Crystal  Space group  System  experiment  Theory  Remark  Result
HfVSe4  -  ultrathin sheet  -  GGA-PBEsol  -  magnetic moment per atom 0.19 Bohr magnetons per atom
GeSi4C  P3m1  -  -  LDA  -  density of states N(E) averaged over approximately E_F ± 0.2 eV 0.134 states/eV per atom
ordered Hf0.5Zr0.5  R-3m  -  -  r²SCAN  -  density of states N(E) averaged over approximately E_F ± 0.2 eV 1.410 states/eV per atom; average Fermi velocity 4.546 10⁵ m/s
rutile SnO2  P42/mnm  -  highest zone-centre phonon 776 cm⁻¹ (rutile, single crystal, B2g, Raman)  GGA-PBEsol  without LO-TO splitting  highest optical phonon frequency at Γ 733 1/cm
MoCoNiSi3  R3m  +0.8% isotropic strain within the (0001) plane  -  GGA-PBEsol  -  density of states N(E) averaged over approximately E_F ± 0.2 eV 0.705 states/eV per atom; ΔE vs. the undeformed cell 1.773 meV per atom; mean in-plane normal stress in the tension-positive convention 2.333 GPa
PtSbSe3  C2/m  -  -  rev-vdW-DF2  -  enthalpy of formation -0.21 eV/atom
LaNiLi  P-62m  -1.2% [0001] uniaxial strain  -  GGA-PBE  -  strain averaged over the two transverse directions 0.500 %
NiCu5  P4/mmm  -  -  GGA-PBE  -  density of states N(E) averaged over approximately E_F ± 0.2 eV 0.490 states/eV per atom
WMoSe4  P-6m2  -2.25% uniaxial strain along [0001], other dimensions held  -  PBE+D3(BJ)  without LO-TO splitting  highest optical phonon frequency at Γ 351 1/cm
tetragonal SrC2  I4/mmm  -  volume 19.09 Å³/atom (diffraction)  r²SCAN  -  atomic volume 19.1 Å³ per atom
Zn3InAlO6  R3m  -1% isotropic strain within the (0001) plane  -  PET-OMAD-S (machine-learned potential)  -  atomic volume 11.3 Å³ per atom
Sr2PbSnO6  P4/mmm  cell parameters taken from Ba2PbSnO6  -  GGA-PBEsol  doubtful  density of states N(E) averaged over approximately E_F ± 0.2 eV 0.056 states/eV per atom
ZrSi3C2Ge2  R3m  at 8 gigapascals  -  GGA-PBEsol  -  unit-cell edge length a 3.007 Å; c 42.88 Å; D_calc 5.114 g cm⁻³; avg. NN distance r_NN 2.097 Å; shortest Si nearest-neighbour distance 1.821 Å; maximum first-shell bond length around silicon 2.616 Å
PbZn2PSb  P4mm  at 2 GPa  -  LDA  -  atomic volume 22.7 Å³ per atom
TlNiO3  Pnma  -  -  PBE+U  -  theoretical E_g sampled on the k-grid (possibly larger than the full-zone gap, set to 0 when less than 0.1 eV) 0.00 eV
SnP3  R-3m  +4.5% [0001] uniaxial strain  unstrained SnP3 (R-3m): volume 20.65 Å³/atom (diffraction)  optB88-vdW  -  atomic volume 22.5 Å³ per atom
AlBP2  P-4m2  -  -  GGA-PBEsol  doubtful  low-frequency dielectric constant 11.5
La3Ag3Si2Ge  P-6  +0.5% biaxial strain in the (0001) plane  -  r²SCAN  -  unit-cell edge length a 7.422 Å; c 4.378 Å; D_calc 6.909 g cm⁻³; avg. NN distance r_NN 2.921 Å; shortest Si nearest-neighbour distance 2.835 Å; maximum first-shell bond length around silicon 3.128 Å
BaAuInAs2  P3m1  -  -  optB88-vdW  -  enthalpy of formation -0.59 eV/atom
ordered TiTa0.5Nb1.5N3  Cm  -1.2% isotropic strain within the (100) plane  -  GGA-PBE  -  ΔE vs. the undeformed cell 7.258 meV per atom; mean in-plane normal stress in the tension-positive convention -9.399 GPa
MoCu  P4/nmm  cell parameters taken from TiCu  -  GGA-PBEsol  -  avg. NN distance r_NN 2.536 Å; average nearest-neighbor distance at the 14-coordinate Mo site 2.810 Å
TaS2  -  ultrathin sheet, +1.5% in-plane biaxial strain  -  GGA-PBEsol  -  work function Φ 5.12 eV
ZrSnSe4  -  sheet, on the lattice of VSnSe4  -  rev-vdW-DF2  -  work function Φ 5.86 eV
ordered SrHf0.5Zr0.5O3  P4/mmm  at 10 gigapascals  -  GGA-PBEsol  -  theoretical band-gap energy 3.61 eV
NaSrGa6  P4/mmm  -  -  GGA-PBE  -  D_calc 5.093 g cm⁻³; avg. NN distance r_NN 3.048 Å; unit-cell edge length a 4.448 Å; c 8.718 Å; average nearest-neighbor distance at the 12-coordinate Sr site 3.191 Å
ordered Ge0.9Si0.1  R3m  +1% [11-20] uniaxial strain  -  LDA  -  unit-cell edge length a 3.960 Å; c 48.33 Å; D_calc 5.142 g cm⁻³; avg. NN distance r_NN 2.416 Å; shortest Si nearest-neighbour distance 2.382 Å; maximum first-shell bond length around silicon 2.418 Å
In4Te2SeS  I-4m2  +1.5% biaxial strain in the (001) plane  -  PET-MAD-S 1.6 (machine-learned potential)  -  atomic volume 27.6 Å³ per atom
Ga3Ge2  P4/mbm  -  -  PET-OMat-S (machine-learned potential)  -  min. optical phonon freq. at Γ (imag. as negative) 39.93 1/cm
Sr2MgB2O6  C2/m  -1.5% isotropic strain within the (010) plane  -  GGA-PBE  -  maximum first-shell bond length around oxygen 1.397 Å; strain component in the direction normal to (010) 0.674 %
Cr2FeRuN  P4/mmm  -  -  LDA (VWN)  -  density of states N(E) averaged over approximately E_F ± 0.2 eV 1.189 states/eV per atom
Li2TaNbO6  R-3  -  -  RPBE  -  conduction-band effective mass 0.64 m_e
ordered ZrGe0.5Si0.5O4  P3  -  -  HSE06@PBE  -  theoretical band-gap energy 6.30 eV